First-principles data

Calculations on Al2Ag2Sr (P4/nmm) with r2SCAN yield an elastic shear modulus of 23.5 GPa, an E of 62.7 GPa, a Poisson's ratio (μ) of 0.33, a volumetric mass density of 5.40 g/cc, a bulk modulus of elasticity of 63.0 GPa and an elastic anisotropy index Aᵁ of 1.2. Calculations on Ca5SrO6 (C2/m) with r2SCAN yield an elastic shear modulus of 76.3 GPa, an E of 186 GPa, a Poisson's ratio (μ) of 0.22, a volumetric mass density of 3.70 g/cc, a bulk modulus of elasticity of 112 GPa and an elastic anisotropy index Aᵁ of 0.01. With r²SCAN+rVV10, we obtain for chalcopyrite InCuTe2 an elastic shear modulus of 21.7 GPa, an E of 57.1 GPa, a Poisson's ratio (μ) of 0.32, a volumetric mass density of 6.04 g/cc, a bulk modulus of elasticity of 52.1 GPa and an elastic anisotropy index Aᵁ of 0.84. Experiment gives it a Young's modulus of 64 GPa (chalcopyrite, ultrasound), a Poisson's ratio of 0.313, a density of 6.1 g/cm³ (chalcopyrite) and a bulk modulus of 45.4 GPa (chalcopyrite). Calculations on OsSbTe (P2_1/c) with r2SCAN yield an elastic shear modulus of 89.9 GPa, an E of 220 GPa, a Poisson's ratio (μ) of 0.22, a volumetric mass density of 10.8 g/cc, a bulk modulus of elasticity of 131 GPa and an elastic anisotropy index Aᵁ of 0.36. Experimentally, it has a density of 10.96 g/cm³ (arsenopyrite type, 298 K, X-ray density). With r2SCAN, we obtain for SnPtS (Pca2_1) an elastic shear modulus of 67.6 GPa, an E of 172 GPa, a Poisson's ratio (μ) of 0.27, a volumetric mass density of 9.82 g/cc, a bulk modulus of elasticity of 126 GPa and an elastic anisotropy index Aᵁ of 0.21. Experimentally, SnPtS (orthorhombic) has a density of 10.06 g/cm³ (X-ray density). With r2SCAN, we obtain for Zr2Cu2Zn15 (R-3m) an elastic shear modulus of 66.8 GPa, an E of 168 GPa, a Poisson's ratio (μ) of 0.26, a volumetric mass density of 7.82 g/cc, a bulk modulus of elasticity of 116 GPa and an elastic anisotropy index Aᵁ of 0.04. With r²SCAN+rVV10, we obtain for ordered Hf0.5Ti0.5Se2 (P2/m) an elastic shear modulus of 25.5 GPa, an E of 62.0 GPa, a Poisson's ratio (μ) of 0.22, a volumetric mass density of 6.34 g/cc, a bulk modulus of elasticity of 30.3 GPa and an elastic anisotropy index Aᵁ of 3.2. Calculations on Ga2AgMg (I4/mmm) with r2SCAN yield an elastic shear modulus of 15.7 GPa, an E of 43.5 GPa, a Poisson's ratio (μ) of 0.39, a volumetric mass density of 6.40 g/cc, a bulk modulus of elasticity of 66.2 GPa and an elastic anisotropy index Aᵁ of 1.3. With r2SCAN, we obtain for ordered Hf0.5Zr0.5Si (Pmn2_1) an elastic shear modulus of 101 GPa, an E of 249 GPa, a Poisson's ratio (μ) of 0.23, a volumetric mass density of 7.82 g/cc, a bulk modulus of elasticity of 154 GPa and an elastic anisotropy index Aᵁ of 0.35. With r2SCAN, we obtain for SnSc2Y (Cmcm) an elastic shear modulus of 42.1 GPa, an E of 104 GPa, a Poisson's ratio (μ) of 0.23, a volumetric mass density of 4.70 g/cc, a bulk modulus of elasticity of 64.8 GPa and an elastic anisotropy index Aᵁ of 0.61. Calculations on AgPd4Mo (Pmmm) with r2SCAN yield an elastic shear modulus of 72.7 GPa, an E of 193 GPa, a Poisson's ratio (μ) of 0.33, a volumetric mass density of 11.4 g/cc, a bulk modulus of elasticity of 184 GPa and an elastic anisotropy index Aᵁ of 0.85. Calculations on Zr3Hf2CaN6 (C2/m) with r2SCAN yield an elastic shear modulus of 170 GPa, an E of 413 GPa, a Poisson's ratio (μ) of 0.21, a volumetric mass density of 8.59 g/cc, a bulk modulus of elasticity of 239 GPa and an elastic anisotropy index Aᵁ of 0.12.